First-principles data

When K substituting for Ba (K_{Ba}) in Ba₃Mg₄Zn₄ in I-42m (1 of 9 replaced) is calculated with r2SCAN, the ΔE_sub is 0.92 eV.

When neutral Pd on the La site (Pd_{La}) in La₂Ir₃PdAl₄ in P-4m2 (40-atom supercell) is calculated with OFR2, the near-Fermi-level density of states (DOS, window half-width ≈ 0.4 eV) is 0.557 states/eV per atom.

When the (010) surface plane of TeO₂ in Fdd2 (t_film = 13.2 Å) is calculated with r2SCAN, the calculated lowest direct band-gap energy E_dir is 3.892 eV. When bulk TeO2 (alpha-TeO2 (paratellurite), P41212) is measured, the smallest direct gap is 3.79 eV (powder, diffuse reflectance spectroscopy).

When the (11-20) surface plane of Ca₃InO in P6₃/mmc (t_film = 10.2 Å) is calculated with HSE06, the calculated band gap is 0.00 eV.

When Ti substituting for Zr (Ti_{Zr}) (site 1 of 2) in Zr₃N₂ in C2/m (1 of 21 replaced) is calculated with r2SCAN+SOC, the near-Fermi-level density of states (DOS, window half-width ≈ 0.4 eV) is 0.447 states/eV per atom.

When a neutral Li interstitial in Hf2Se3Te in P2/m (24-atom cell) is calculated with HSE06+D3(BJ), the calculated energy gap between occupied and unoccupied states is 0.000 eV.

When YbMgGe in Pnma is calculated with AM05, the near-Fermi-level density of states (DOS, window half-width ≈ 0.4 eV) is 0.172 states/eV per atom.

When neutral Li on the Nb site (Li_{Nb}) in Li₃NbO₄ in Pmn2₁ (32-atom cell, μi = μi(pure element)) is calculated with PBEsol, the E_f is 12.76 eV.